monoclinic In$_5$AlSb$_6$ in Pm, monoclinic, neutral Li interstitial defect (Li$_{i}$), supercell size: 24 atoms / LDA / largest displacement of a host atom: 0.077 Å
PdNiGeSi, (010)-oriented film, with a thickness of about 12 Å, orientation given in the ordered crystal's own axes / PBE / E$_{vac}$ − E$_F$: 4.72 eV
cubic Fe in Fm$\bar{3}$m, cubic, neutral native Fe interstitial (Fe$_{i}$), relative to the pure elements, supercell of 27 atoms / PBEsol (remark: doubtful: the cells may be in different spin or electronic states, so their differences needn't come from the stated change) / defect formation energy: 4.92 eV
cubic AlB$_3$Sb$_4$ in P$\bar{4}$3m, cubic / MACE-MPA-0 (machine-learned potential) / excess enthalpy over a mechanical mixture of F$\bar{4}$3m BSb and F$\bar{4}$3m AlSb: 114.2 meV atom⁻¹
orthorhombic CoCuSi$_2$ in Pmn2$_1$, orthorhombic, (100) surface plane, t$_{film}$ = 3.4 Å / SevenNet-0 (machine-learned potential) / surface energy γ: 1.23 J/m^2
tetragonal ordered Ge$_{0.5}$Si$_{0.5}$S$_2$ in I$\bar{4}$, tetragonal, substitutional Bi on the Si site (BiSi), 1 in every 5 substituted / PBE / total spin moment per cell: 1 Bohr magnetons / largest on-site spin moment: 0.118 Bohr magnetons
LaNi2SnSi in I4mm / PBE / formation energy from the elements: -0.63 eV per atom
trigonal Li$_3$LaBi$_2$ in P$\bar{3}$m1, trigonal / PET-OMat-S (machine-learned potential) / average volume per atom: 24.7 A^3/atom [expt.: volume 24.06 Å³/atom (200 K, diffraction)]
rhombohedral ordered InTe$_{0.5}$Se$_{0.5}$ in R3m, rhombohedral, isolated sheet, 1 layer thick / PBE+D4 (remark: doubtful: it includes the strain energy of another functional's geometry) / formation energy from the elements: -0.29 eV per atom
trigonal SnGe$_2$SeTe$_2$ in P3m1, trigonal, (11$\bar{2}$0) surface plane, t$_{film}$ = 8.5 Å / PBE / surface energy γ: 0.21 J/m^2
tetragonal ZrGeSb in P4/nmm, tetragonal, (100) surface plane, t$_{film}$ = 5.7 Å / PBE / E$_{vac}$ − E$_F$: 4.08 eV
vacancy-ordered double perovskite Cs$_2$PbCl$_6$ in Fm$\bar{3}$m, cubic, (111) surface plane, t$_{film}$ = 18.8 Å / PBE0@PBE / theoretical minimum direct band gap: 3.357 eV